We ran rev-vdW-DF2 on RbNb2O5 (space group Cmmm) and found that its volume is 12.9 Å³/atom.

We ran PBE+D3(BJ) on SnGeS2Se2 (space group Pm) (+2.4% uniaxial strain along [001]) and found that its volume is 22.6 Å³/atom.

We ran GGA-PBE on BFeMn2Mo3 (space group Fd-3m) and found that its volume is 12.5 Å³/atom.

We ran GGA-PBEsol on As4Cd3Nb2 (space group P-43m) and found that its volume is 23.7 Å³/atom.

When O6TiZr2 (space group P-3m1) is calculated with GGA-PBEsol, the volume is 10.3 Å³/atom.

Experiment gives GaAs (F-43m) a volume of 22.59 Å³/atom (diffraction). We ran MACE-MPA-0 (machine-learned potential) on B1 gallium monoarsenide and found that its volume is 19.0 Å³/atom.

Experimentally, AlAsO4 (P3121) has a volume of 13.66 Å³/atom (diffraction). When aluminum orthoarsenate (space group I-4) is calculated with LDA, the volume is 15.2 Å³/atom.

We ran MACE-MPA-0 (machine-learned potential) on O9Ru2SnSr3 (space group Cmmm) (biaxial ε_∥ = -0.75%, (001) plane) and found that its volume is 13.0 Å³/atom.

When Bi2FeO6Sc (space group R3) (biaxial ε_∥ = +2%, (0001) plane) is calculated with GGA-PBEsol (remark: not the ground state), the volume is 13.2 Å³/atom.

We ran MACE-MPA-0 (machine-learned potential) on SrLuGaO4 (space group I4mm) and found that its volume is 12.6 Å³/atom.

In experiments on RuTa (Pm-3m), the volume is 16.19 Å³/atom (diffraction). We ran r²SCAN on B2 RuTa and found that its volume is 15.8 Å³/atom.

When CoNiPt2Si4 (space group Pm) (biaxial ε_∥ = +1%, (001) plane) is calculated with MACE-MPA-0 (machine-learned potential), the volume is 13.7 Å³/atom.